Calculated properties

crystal, space group, case, observed, theory, remark, result
As2SSe2, No. 166, -, -, HSE06+D3, -, lattice parameter a 3.689 angstrom; cell length c 27.85 angstrom; density ρ 5.159 g/cc; average nearest-neighbour interatomic distance 2.601 angstrom; d_min(Se–first shell) 2.582 angstrom; maximum first-shell bond length around selenium 2.582 angstrom
MnBaNa2P2O8, No. 164, -, "a = 5.376, c = 7.1 Å (trigonal, triangular Mn layers, single crystal X-ray diffraction)", HSE06 hybrid DFT, -, lattice parameter a 5.416 angstrom; cell length c 7.065 angstrom; density ρ 3.962 g/cc; average nearest-neighbour interatomic distance 1.779 angstrom
Pt3VSe6Te2, No. 156, -, -, r2SCAN+D3(BJ), -, lattice parameter a 3.780 angstrom; cell length c 21.09 angstrom; density ρ 8.685 g/cc; average nearest-neighbour interatomic distance 2.564 angstrom; d_min(Te–first shell) 2.644 angstrom; maximum first-shell bond length around tellurium 2.651 angstrom
PtCu3, Pmm2, -1% uniaxial strain along [010], -, DFT (PBEsol), -, lattice parameter a 2.753 angstrom; unit-cell edge length b 4.170 angstrom; cell length c 4.351 angstrom; density ρ 12.82 g/cc; average nearest-neighbour interatomic distance 2.558 angstrom; d_min(Cu–first shell) 2.549 angstrom
Y2Mo2O7, Fd-3m, -, "a = 10.2 Å (pyrochlore, polycrystal, approximate)", r2SCAN meta-GGA, -, lattice parameter a 10.28 angstrom; density ρ 5.899 g/cc; average nearest-neighbour interatomic distance 2.079 angstrom; d_min(O–first shell) 2.025 angstrom; maximum first-shell bond length around oxygen 2.225 angstrom
Pb6S5, No. 12, -, -, DFT (PBEsol), -, lattice parameter a 7.078 angstrom; unit-cell edge length b 12.29 angstrom; cell length c 7.158 angstrom; density ρ 7.936 g/cc; average nearest-neighbour interatomic distance 2.909 angstrom; β (conventional cell) 109.3 degrees
CuZn2La2, No. 12, -, -, DFT (PBEsol), -, lattice parameter a 10.06 angstrom; unit-cell edge length b 4.569 angstrom; cell length c 10.83 angstrom; density ρ 7.071 g/cc; average nearest-neighbour interatomic distance 2.703 angstrom; β (conventional cell) 117.0 degrees
C3H4I2O2, No. 14, at a pressure of 1.5 GPa, -, HSE06+D3, -, lattice parameter a 12.51 angstrom; unit-cell edge length b 6.345 angstrom; cell length c 8.418 angstrom; density ρ 3.312 g/cc; average nearest-neighbour interatomic distance 1.289 angstrom; d_min(I–first shell) 2.123 angstrom
TiIrO4, I41md, -, -, r2SCAN meta-GGA, -, lattice parameter a 6.509 angstrom; cell length c 6.002 angstrom; density ρ 7.943 g/cc; average nearest-neighbour interatomic distance 1.938 angstrom
FeTlSe2, No. 12, -3% strain applied along the [010] axis, "FeTlSe2 (C2/m): a = 11.968, b = 5.48, c = 7.095 Å (powder X-ray diffraction, on the paper's own axes)", r2SCAN meta-GGA, not the ground state; doubtful, lattice parameter a 12.07 angstrom; unit-cell edge length b 5.096 angstrom; cell length c 7.126 angstrom; density ρ 7.152 g/cc; average nearest-neighbour interatomic distance 2.462 angstrom; d_min(Tl–first shell) 3.151 angstrom
AlGa2As3, No. 119, +2.4% isotropic strain within the (001) plane, -, r2SCAN meta-GGA, -, lattice parameter a 4.109 angstrom; cell length c 16.62 angstrom; density ρ 4.630 g/cc; average nearest-neighbour interatomic distance 2.476 angstrom; d_min(Al–first shell) 2.473 angstrom; maximum first-shell bond length around aluminum 2.473 angstrom
Bi2S3, R-3m, at 2 GPa, Bi2S3 (Pnma) at ambient pressure: density = 6.82 g/cm³, r2SCAN meta-GGA, -, lattice parameter a 3.912 angstrom; cell length c 26.72 angstrom; density ρ 7.234 g/cc; average nearest-neighbour interatomic distance 2.736 angstrom; average distance from the S site to its 6 nearest neighbors 2.735 angstrom
Ta4Nb5, P-3m1, -, -, DFT (PBEsol), -, lattice parameter a 4.637 angstrom; cell length c 8.495 angstrom; density ρ 12.47 g/cc; average nearest-neighbour interatomic distance 2.818 angstrom
KBrCl6, No. 12, -, -, DFT (PBEsol), -, lattice parameter a 7.824 angstrom; unit-cell edge length b 11.39 angstrom; cell length c 5.738 angstrom; density ρ 2.294 g/cc; average nearest-neighbour interatomic distance 2.313 angstrom; β (conventional cell) 110.0 degrees
TiBi2SrO6, No. 146, at a pressure of 6 GPa, -, HSE06 hybrid DFT, -, lattice parameter a 5.834 angstrom; cell length c 14.21 angstrom; density ρ 7.725 g/cc; average nearest-neighbour interatomic distance 2.065 angstrom; d_min(Bi–first shell) 2.197 angstrom; maximum first-shell bond length around bismuth 2.411 angstrom
BiSc4S3, No. 139, +1% strain applied along the [110] axis, -, r2SCAN meta-GGA, -, lattice parameter a 5.496 angstrom; cell length c 10.83 angstrom; density ρ 4.923 g/cc; average nearest-neighbour interatomic distance 2.639 angstrom; d_min(Bi–first shell) 2.748 angstrom; maximum first-shell bond length around bismuth 2.907 angstrom